* defect chalcopyrite CdAl2Te4: an independent-particle absorption spectrum (r2SCAN, shifted to HSE06's gap) computed absorption onset relative to the band gap 0.25 eV, birefringence at 589 nm 0.008, real part of the complex refractive index at 589 nm 2.96
* orthorhombic K2NaInSb2 (space group Cmce): an independent-particle absorption spectrum (r2SCAN+rVV10, shifted to HSE06's gap) computed absorption onset relative to the band gap 0.12 eV, birefringence at 589 nm 0.491, real part of the complex refractive index at 589 nm 3.85
* orthorhombic Si2BP (space group P2221): an independent-particle absorption spectrum (r2SCAN, shifted to G0W0's gap) computed absorption onset relative to the band gap 0.53 eV, birefringence at 589 nm 0.083, real part of the complex refractive index at 589 nm 3.48
* orthorhombic Tl3F5 (space group Pnma), gap: G0W0, wavelength: 589, thickness: 500: an independent-particle absorption spectrum (r2SCAN, shifted to G0W0's gap) computed absorption onset relative to the band gap 0.34 eV, real part of the complex refractive index at 589 nm 1.82, birefringence at 589 nm 0.011
* R-phase BiFeO3, gap: G0W0, wavelength: 193, thickness: 500: an independent-particle absorption spectrum (r2SCAN, shifted to G0W0's gap) computed absorption onset relative to the band gap 0.14 eV, real part of the complex refractive index at 193 nm 2.31, birefringence at 193 nm 0.040; vs expt.: size of the birefringence = 0.34 (at 550 nm, optically negative, 297 K, retardation measured on an oblique cut); BiFeO3 (R3c): refractive index = 2.6 (film, at 635 nm, transmission)
* orthorhombic InAsSe (space group Pnma): an independent-particle absorption spectrum (r2SCAN, shifted to HSE06's gap) computed absorption onset relative to the band gap 0.06 eV
* orthorhombic Cu2ZnGeTe2S2 (space group Pmn21): an independent-particle absorption spectrum (r2SCAN, shifted to HSE06's gap) computed absorption onset relative to the band gap 0.32 eV, birefringence at 589 nm 0.219, real part of the complex refractive index at 589 nm 3.59
* SrCa(O2)2 (space group C2), gap: HSE06, wavelength: 589, thickness: 500: an independent-particle absorption spectrum (r2SCAN, shifted to HSE06's gap) computed absorption onset relative to the band gap 0.55 eV, real part of the complex refractive index at 589 nm 1.75, birefringence at 589 nm 0.188
* FeAlTiO5 (space group Cmc21), gap: HSE06, wavelength: 589, thickness: 500: an independent-particle absorption spectrum (r2SCAN+U, shifted to HSE06's gap) computed absorption onset relative to the band gap 0.21 eV, real part of the complex refractive index at 589 nm 2.13, birefringence at 589 nm 0.104
* CaSn2O5 (space group Pbam): an independent-particle absorption spectrum (r2SCAN, shifted to HSE06's gap) computed absorption onset relative to the band gap 0.26 eV, birefringence at 589 nm 0.070, real part of the complex refractive index at 589 nm 1.90
* orthorhombic SrPbGeO4 (space group P212121): an independent-particle absorption spectrum (r2SCAN, shifted to HSE06's gap) computed absorption onset relative to the band gap 0.05 eV, birefringence at 589 nm 0.019, real part of the complex refractive index at 589 nm 2.01
* monoclinic NdS2 (space group P21/c): an independent-particle absorption spectrum (r2SCAN, shifted to HSE06's gap) (remark: 4f levels left out) computed absorption onset relative to the band gap 1.51 eV, birefringence at 589 nm 0.571, real part of the complex refractive index at 589 nm 3.11
* tetragonal SrSn3Te4 (space group P4/mmm): an independent-particle absorption spectrum (r2SCAN+rVV10, shifted to HSE06's gap) computed absorption onset relative to the band gap 0.16 eV, birefringence at 589 nm 1.237, real part of the complex refractive index at 589 nm 3.27
* monoclinic FeO (space group C2/c), gap: own, wavelength: 633, thickness: 200: r2SCAN+U computed absorption onset relative to the band gap 1.23 eV, computed Kane parameter Ep for the transition across the lowest direct bandgap 0.00 eV, real part of the complex refractive index at 633 nm 2.32, birefringence at 633 nm 0.085; vs expt.: FeO (Fm-3m): refractive index = 2.32 (at 589 nm, approximate value)
* KMgH3 (space group Pm-3m): an independent-particle absorption spectrum (r2SCAN, shifted to HSE06's gap) computed absorption onset relative to the band gap 2.30 eV, birefringence at 589 nm 0.000, real part of the complex refractive index at 589 nm 1.81
* orthorhombic SrYScTe4 (space group Pnma): an independent-particle absorption spectrum (r2SCAN, shifted to HSE06's gap) computed absorption onset relative to the band gap 0.61 eV, birefringence at 589 nm 0.371, real part of the complex refractive index at 589 nm 3.54
* tetragonal Tl2CdSnTe4 (space group I-42m), gap: own, wavelength: 589, thickness: 500: DFT (r2SCAN) computed absorption onset relative to the band gap 0.69 eV, computed Kane parameter Ep for the transition across the lowest direct bandgap 0.00 eV, real part of the complex refractive index at 589 nm 4.34, birefringence at 589 nm 1.026
* calcio-olivine (Ca2SiO4), gap: HSE06, wavelength: 589, thickness: 500: an independent-particle absorption spectrum (r2SCAN, shifted to HSE06's gap) computed absorption onset relative to the band gap 0.58 eV, real part of the complex refractive index at 589 nm 1.67, birefringence at 589 nm 0.008; vs expt.: refractive index = 1.645 (γ (shannonite), at 589 nm, middle principal value), size of the birefringence = 0.012 (γ)
* boron subarsenide (B6As): an independent-particle absorption spectrum (r2SCAN+rVV10, shifted to HSE06's gap) computed absorption onset relative to the band gap 1.00 eV, birefringence at 589 nm 0.097, real part of the complex refractive index at 589 nm 2.78
* Ca3Ru2O9 (space group P-1): an independent-particle absorption spectrum (r2SCAN, shifted to HSE06's gap) computed absorption onset relative to the band gap 0.11 eV, birefringence at 589 nm 0.617, real part of the complex refractive index at 589 nm 2.71
* triclinic AsTeSe2 (space group P1), gap: HSE06, wavelength: 589, thickness: 500: an independent-particle absorption spectrum (r2SCAN, shifted to HSE06's gap) computed absorption onset relative to the band gap 0.55 eV, real part of the complex refractive index at 589 nm 3.30, birefringence at 589 nm 1.013
* triclinic Cu6Zn3As4S12 (space group P1): an independent-particle absorption spectrum (r2SCAN+rVV10, shifted to HSE06's gap) computed absorption onset relative to the band gap 0.05 eV, birefringence at 589 nm 0.225, real part of the complex refractive index at 589 nm 3.41
* orthorhombic Ca2BiO2(AsO4) (space group Cmc21): an independent-particle absorption spectrum (r2SCAN, shifted to HSE06's gap) computed absorption onset relative to the band gap 0.43 eV, birefringence at 589 nm 0.094, real part of the complex refractive index at 589 nm 1.92
* orthorhombic Cs2ZrO3 (space group Cmcm), gap: HSE06, wavelength: 589, thickness: 500: an independent-particle absorption spectrum (r2SCAN, shifted to HSE06's gap) computed absorption onset relative to the band gap 0.14 eV, real part of the complex refractive index at 589 nm 1.85, birefringence at 589 nm 0.057
* orthorhombic Bi2SeS2 (space group Pnma): an independent-particle absorption spectrum (r2SCAN, shifted to HSE06's gap) computed absorption onset relative to the band gap 0.20 eV, birefringence at 589 nm 0.802, real part of the complex refractive index at 589 nm 4.07
* Sc3AlO6 (space group R-3): an independent-particle absorption spectrum (r2SCAN, shifted to HSE06's gap) computed absorption onset relative to the band gap 0.13 eV
* orthorhombic Mg2GeO4 (space group Cmc21), gap: HSE06, wavelength: 420, thickness: 500: an independent-particle absorption spectrum (r2SCAN, shifted to HSE06's gap) computed absorption onset relative to the band gap 0.19 eV, real part of the complex refractive index at 420 nm 1.82, birefringence at 420 nm 0.023; vs expt.: Mg2GeO4 (spinel, Fd-3m): refractive index = 1.768 (at 589 nm)
* ilmenite-type ZnMnO3: an independent-particle absorption spectrum (r2SCAN, shifted to HSE06's gap) computed absorption onset relative to the band gap 0.06 eV, birefringence at 589 nm 0.110, real part of the complex refractive index at 589 nm 2.57
* InAlO3 (space group P63/mmc): an independent-particle absorption spectrum (r2SCAN, shifted to HSE06's gap) computed absorption onset relative to the band gap 0.34 eV, birefringence at 589 nm 0.044, real part of the complex refractive index at 589 nm 1.87
* melilite-type Ba2MgGe2O7, gap: HSE06, wavelength: 589, thickness: 500: an independent-particle absorption spectrum (r2SCAN, shifted to HSE06's gap) computed absorption onset relative to the band gap 0.19 eV, real part of the complex refractive index at 589 nm 1.73, birefringence at 589 nm 0.038
* rhombohedral NaLuO2 (space group R-3m), gap: own, wavelength: 589, thickness: 500: DFT (r2SCAN) computed absorption onset relative to the band gap 0.03 eV, computed Kane parameter Ep for the transition across the lowest direct bandgap 4.18 eV, real part of the complex refractive index at 589 nm 1.87, birefringence at 589 nm 0.098
* jeppeite (K2Ti6O13) (space group C2/m), gap: HSE06, wavelength: 589, thickness: 500: an independent-particle absorption spectrum (r2SCAN, shifted to HSE06's gap) computed absorption onset relative to the band gap 0.07 eV, real part of the complex refractive index at 589 nm 2.17, birefringence at 589 nm 0.119